## IrCu2 (space group C2/m)
PBEsol results
V/N: 12.4 Å^3/atom

## ZrPd3 (space group Pm-3m)
PBEsol results
V/N: 15.6 Å^3/atom
lab value: ZrPd3 (P63/mmc): volume = 15.74 Å³/atom (diffraction)

## Cs2RbTlPd2S4 (space group Cm), +2.25% shear strain between [001] and [010]
r2SCAN results
frequency of the lowest Γ-point optical mode (negative values denote imaginary frequencies): 34.14 cm^-1
average high-frequency dielectric constant: 6.230
polarization-averaged long-wavelength refractive index: 2.496

## AgPd2Sn (space group P4mm)
HSE06 results
theoretical band gap: 0.00 eV

## Ta2NbC2 (space group C2/c)
PBEsol results
enthalpy of formation: -0.65 eV per atom

## HfTiCu (space group P4/nmm)
HSE06 results
enthalpy of formation: -0.10 eV per atom

## CdZn4SSe4 (space group I-4m2)
PBEsol results
frequency of the lowest Γ-point optical mode (negative values denote imaginary frequencies): 40.55 cm^-1

## RbCdSbBr3Cl3 (space group P1)
rev-vdW-DF2 results
remark: doubtful: it includes the strain energy of another functional's geometry
enthalpy of formation: -1.26 eV per atom

## La2GaTe (space group P4/mmm)
HISS results
remark: without LO-TO splitting
maximum zone-center phonon frequency (no LO-TO splitting): 159 cm^-1

## ordered Si0.5Ge0.5O2 (space group P1), +0.5% (100) biaxial strain
r2SCANh results
theoretical smallest valence-to-conduction band gap at the same k-point: 6.163 eV

## NaAlPb2O6 (space group R3), keeping the NaFePb2O6 lattice
PBEsol results
frequency of the lowest Γ-point optical mode (negative values denote imaginary frequencies): 118.9 cm^-1

## Al4Si4Te3S (space group Pm)
r2SCAN+rVV10 results
V/N: 25.9 Å^3/atom